Cd6 Hg2 Se5 Te3 in P3m1, No. 156 by r²SCAN -> volume 31.4 Å3/atom
Fe1 O1 in P6₃/mmc, No. 194, moments aligned in the same direction by LDA -> volume 10.7 Å3/atom [experimental value: Fe1 O1 (R-3m): volume = 10.05 Å³/atom (10 K, diffraction)]
Co1 Cu1 Pt4 Ru2 in P4/mmm, No. 123 by HSE06 (remark: doubtful) -> volume 14.5 Å3/atom
Ag3 Au8 in C2/m, No. 12 by HSE06 -> volume 17.6 Å3/atom
C4 Cl3 Co1 O4 Si1 in R3, No. 146 by r2SCAN+rVV10 -> volume 18.4 Å3/atom
BiNbO4 in I41/a by optB88-vdW -> volume 13.9 Å3/atom [experimental value: BiNbO4 (P-1): volume = 13.55 Å³/atom (diffraction)]
Ag1 F1 Pb1 Te1 in P4/nmm, No. 129 by SOGGA -> volume 21.4 Å3/atom
Ir1 Nd1 Sb1 in I4₁md, No. 109 by MS-B86bl -> volume 24.0 Å3/atom
Cd1 O3 Sn1 in R3̄c, No. 167, -1% (0001) biaxial strain by SevenNet-0+D3(BJ) (machine-learned potential) -> volume 12.5 Å3/atom
Lu2 Mo1 W1 in P4mm, No. 99, -1% (100) biaxial strain by PET-MAD-S 1.6 (machine-learned potential) -> volume 21.1 Å3/atom
Ca2SSe in I-42d by r²SCAN -> volume 33.2 Å3/atom
Hg4Zn4SeSTe6 in P1, +2.4% biaxial strain in the (001) plane by PBEsol -> volume 30.0 Å3/atom
Al1 Ga1 Se3 in Cmc2₁, No. 36, +2% [001] uniaxial strain by r2SCAN+D3(BJ) -> volume 23.6 Å3/atom
Sc2GeO5 in C2/c, +1% uniaxial strain along [010] by SG4 -> volume 12.7 Å3/atom [experimental value: unstrained Sc2GeO5 (C2/c): volume = 12.69 Å³/atom (diffraction)]
Bi1 Sn1 Te3 in P3̄1m, No. 162 by rev-vdW-DF2 -> volume 35.9 Å3/atom
C13H6F3I2N in P212121, at 4 GPa by PET-OMAD-S+D3(BJ) (machine-learned potential) -> volume 10.8 Å3/atom [experimental value: C13H6F3I2N (P212121) at ambient pressure: volume = 13.91 Å³/atom (120 K, diffraction)]